Benchmark for Sr2BN2Br (R-3m)

### Lattice constant c
| source | value | notes |
|---|---|---|
| r2SCAN | 26.63 Å | calculated |
| PBEsol | 26.44 Å | calculated |
| experiment | 26.461 Å | powder X-ray diffraction |

### Lattice constant a
| source | value | notes |
|---|---|---|
| PBEsol | 4.085 Å | calculated |
| r2SCAN | 4.126 Å | calculated |
| experiment | 4.117 Å | powder X-ray diffraction |